First-principles data

Calculations on TaNbCu₃Ti₃ (P4mm, tetragonal) with DFT (PBEsol) yield a volume of 14.9 Å³/atom.
Calculations on LaSF (lanthanum fluoride sulfide) (P-6m2, hexagonal) with DFT (PBEsol) yield a volume of 19.2 Å³/atom. Experimentally, LaSF (P4/nmm) has a volume of 18.96 Å³/atom (diffraction).
Calculations on Zr₄AgGa (I422, tetragonal) (uniaxial [100] strain of -1.6%) with HISS yield a volume of 20.8 Å³/atom.
With MACE-MPA-0 (machine-learned potential), we obtain for phenacite-type germanium(IV) nitride (P = 5 GPa) a volume of 12.3 Å³/atom.
Calculations on Sr₂TiSnO₆ (I4/m, tetragonal) with r2SCAN meta-GGA yield a volume of 12.6 Å³/atom.
With DFT (PBEsol), we obtain for NaInF2Cl2 (P4/mmm) a volume of 22.9 Å³/atom.
With DFT (PBEsol), we obtain for TaSn (P213) a volume of 19.6 Å³/atom.
Calculations on AuAg₃ (Pmm2, orthorhombic) with DFT-LDA yield a volume of 16.2 Å³/atom.
Calculations on Ta2NbRuN4 (Pmm2) with DFT (PBEsol) yield a volume of 10.5 Å³/atom.
With PET-OMat-S (machine-learned potential), we obtain for Ge₅Sn (Imm2, orthorhombic) a volume of 25.9 Å³/atom.
With MS2, we obtain for FrRb₂Ag₃As₂ (R-3m, rhombohedral) a volume of 30.8 Å³/atom.
With HSE06 hybrid DFT, we obtain for Nb₄Cu₃ (P6/mmm, hexagonal) a volume of 15.2 Å³/atom.
With DFT-LDA, we obtain for B₂Al₂P₃Sb (R3m, rhombohedral) a volume of 16.5 Å³/atom.
With r²SCAN+SOC, we obtain for Hf₃TaCN₃ (Pmmm, orthorhombic) a volume of 11.5 Å³/atom.
Calculations on TiPt5P (P4/mmm) with r²SCAN-L yield a volume of 15.6 Å³/atom.
Calculations on MgHg₃SSe₂Te (Cm, monoclinic) (-1.2% (100) biaxial strain) with SevenNet-l3i5+D3(BJ) (machine-learned potential) yield a volume of 28.7 Å³/atom.
With HSE06 hybrid DFT, we obtain for MnAu₂Ga (Fm-3m, cubic) (uniaxial [110] strain of +1.2%) a volume of 16.8 Å³/atom.
Calculations on Rb₂CdF₂Cl₂ (I4/mmm, tetragonal) (P = 1.5 GPa) with vdW-DF3-opt2 yield a volume of 22.5 Å³/atom.
Calculations on NbAu₂ (P6/mmm, hexagonal) with PET-MAD-S 1.6 (machine-learned potential) yield a volume of 17.3 Å³/atom. Experimentally, it has a volume of 16.89 Å³/atom (diffraction).
With r2SCAN meta-GGA, we obtain for GaAl₂BP₄ (P3m1, trigonal) (+1.5% (0001) biaxial strain) a volume of 18.7 Å³/atom.
Calculations on MgIn₂O₄ (magnesium indium oxide) (Cmcm, orthorhombic) with DFT (PBEsol) yield a volume of 11.7 Å³/atom.
With r2SCAN meta-GGA, we obtain for YBiO₂S (P3m1, trigonal) a volume of 17.5 Å³/atom.
Calculations on beta-tellurium trioxide with PET-OMAD-S (machine-learned potential) yield a volume of 12.2 Å³/atom. When it is measured, the volume is 11.27 Å³/atom (diffraction).
Calculations on Ba₃As₂ (barium arsenide) (P-3m1, trigonal) with rev-vdW-DF2 yield a volume of 39.0 Å³/atom.